Calculated properties

Q: What does HSE give for LaTa2O5N (Pnma)?
A: The magnetic moment is 0.0 μB per atom.

Task: estimate the HSE result for Ba5Sr7Sc2In2Ir4O24 (P2).
Answer: computed band gap 3.1 eV

Task: estimate the r2SCAN+rVV10 result for strontium tungsten oxide (I4_1/amd).
Answer: shear modulus G 23 GPa and E 62 GPa

Task: estimate the r2SCAN+rVV10 result for Be2GeTe4 (I-42m).
Answer: shear modulus G 29 GPa and E 72 GPa

Task: estimate the RPBE against the same structure relaxed again result for anatase-type ZrO2 (I41/amd) (compare: structure).
Answer: DFT-RPBE total energy minus that of the lower structure reported for this attempt -31 meV atom⁻¹

Q: What does HSE give for Bi2TeS2 (Pnma)?
A: The computed band gap is 1.4 eV.

Task: estimate the r²SCAN result for Lu2Mn3O6 (P-1).
Answer: atomic volume 13 Å^3/atom

Task: estimate the r²SCAN result for the (010) surface of PtHf7V8W4O48 (P1).
Answer: E_ads (H2O, metal/metalloid ion site) -1.15 eV, E_ads (NH3, metal/metalloid ion site) -1.49 eV and adsorption energy difference (H2O minus NH3) at a metal or metalloid cation site 0.34 eV

Task: estimate the GGA-PBEsol result for Ir4CuB3 (I4/mcm).
Answer: bulk modulus K 284 GPa

Task: estimate the r²SCAN result for Nb2OsB2 (P4/mnc).
Answer: formation enthalpy -0.7 eV atom⁻¹

Q: What does PBEsol ΔSCF, scaled to measurement give for KGdAc2O4I2 (P4/mmm)?
A: The estimated lowest 4f→5d absorption energy of Ce³⁺ is 2.59 eV.

Task: estimate the r²SCAN result for the (121) surface of PrScS3 (Pnma).
Answer: E_surf 0.7 J/m2

Task: estimate the a learned potential, on a structure that the potential relaxed and DFT didn't result for lanthanum pyrosilicate (P2_1/c).
Answer: volume after relaxation with a machine-learning interatomic potential instead of DFT 12.81 Å^3/atom, formation energy from a machine-learning potential on its own relaxed structure without DFT relaxation -3.626 eV atom⁻¹ and MLIP energy above competing phases (MLIP-relaxed structure, no DFT relaxation) -52 meV atom⁻¹
In the lab, La2Si2O7 (P-1) shows a volume of 13.17 Å³/atom (diffraction).

Q: What does a hybrid's calculation of manganese's light (HSE06 ΔSCF on r2SCAN+U's structure, scaled to measurement) give for K3Sr2Ca2Bi3F20 (Cmmm)?
A: The E_em(Mn²⁺) is 2.13 eV.

Task: estimate the r²SCAN result for Pd2AlO6 (Cmmm).
Answer: atomic volume 10 Å^3/atom

Q: What does r²SCAN give for BeThN2 (Pna2_1)?
A: The formation enthalpy is -1.5 eV atom⁻¹.

Task: estimate the r²SCAN result for ScPt4Al (Cmcm).
Answer: atomic volume 15 Å^3/atom

Task: estimate the r²SCAN result for the (041) surface of SrCoAl4 (Cmcm) (no spin) (remark: perhaps lowered by a distortion).
Answer: E_surf 1.0 J/m2

Q: What does r²SCAN give for Mg2TaN3 (C2/m) (anion: N)?
A: The hydrolysis reaction energy ΔE for NH3 generation is -1.66 eV per H₂O.

Task: estimate the r²SCAN result for Heusler Co2TiAl.
Answer: atomic volume 12 Å^3/atom

Q: What does r²SCAN give for KBa2Au4 (I-42d)?
A: The shear modulus G is 5 GPa and the E is 15 GPa.

Q: What does r²SCAN give for the (10-11) surface of YCo3B2 (P6/mmm)?
A: The work function is 3.9 eV.

Task: estimate the r²SCAN result for RbCa6Nb16O32 (P2).
Answer: magnetic moment 0.0 μB per atom

Q: What does r²SCAN give for Sr2GaMoO5N (Cc)?
A: The magnetic moment is 0.0 μB per atom.